First-principles data

Task: estimate the MACE-MPA-0 (machine-learned potential) result for cubic FeMn (Pm-3m).
Answer: average volume per atom 11.1 Å³ per atom

Q: What does PET-OMAD-S (machine-learned potential) give for hexagonal CaCu5 (P6/mmm) (+0.5% biaxial strain parallel to (0001))?
A: The average volume per atom is 14.6 Å³ per atom.

Task: estimate the MACE-MPA-0 (machine-learned potential) result for O3-NaNiO2 (R-3m).
Answer: average volume per atom 10.3 Å³ per atom
Measurements on NaNiO2 (C2/m) find a volume of 9.98 Å³/atom (diffraction).

Q: What does PBEsol give for hexagonal ZrSiC2 (P63mc) (-2.4% biaxial strain parallel to (0001))?
A: The average volume per atom is 12.6 Å³ per atom.

Task: estimate the PBE result for Ba3ZrTi2O9 (Amm2) (+3% biaxial strain in the (100) plane).
Answer: average volume per atom 14.8 Å³ per atom

Task: estimate the CHGNet 0.3.0 (machine-learned potential) result for orthorhombic InGaAs2 (Pmn21).
Answer: average volume per atom 26.7 Å³ per atom

Q: What does PBE give for orthorhombic Sn2CO6 (C222) (under an applied pressure of 6 GPa)?
A: The average volume per atom is 14.9 Å³ per atom.

Q: What does PBE give for orthorhombic Al2SeS (Pmn21) (-0.5% axial strain in the [001] direction)?
A: The average volume per atom is 25.5 Å³ per atom.

Task: estimate the PBEsol result for tetragonal PbTiO3 (+4.5% axial strain in the [110] direction).
Answer: average volume per atom 12.6 Å³ per atom
In the lab, unstrained PbTiO3 (P4mm) shows a volume of 12.67 Å³/atom (158 K, diffraction).

Q: What does PBE+D3(BJ) give for trigonal MgZn3S3Te (P3m1) (+3% axial strain in the [11-20] direction)?
A: The average volume per atom is 22.9 Å³ per atom.

Q: What does PET-MAD-S 1.6 (machine-learned potential) give for trigonal HfNb2Mo3N6 (P3m1) (+3% axial strain in the [1-100] direction)?
A: The average volume per atom is 10.8 Å³ per atom.

Task: estimate the PBEsol result for tetragonal Sr2NbTiO6 (P4/mmm) (+3% biaxial strain parallel to (001)).
Answer: average volume per atom 13.0 Å³ per atom

Task: estimate the r2SCAN result for trigonal Pr2O3 (P-3m1).
Answer: average volume per atom 15.2 Å³ per atom
As measured, Pr2O3 (P321) has a volume of 15.40 Å³/atom (diffraction).

Q: What does PBEsol give for RuPd2NiGe2 (P-4m2)?
A: The average volume per atom is 14.1 Å³ per atom.

Task: estimate the LAK result for B20 PtAl (P213).
Answer: average volume per atom 14.7 Å³ per atom

Q: What does PET-OMAD-S (machine-learned potential) give for ZrTi3Si4 (Pm) (+2.4% biaxial strain in the (001) plane)?
A: The average volume per atom is 15.7 Å³ per atom.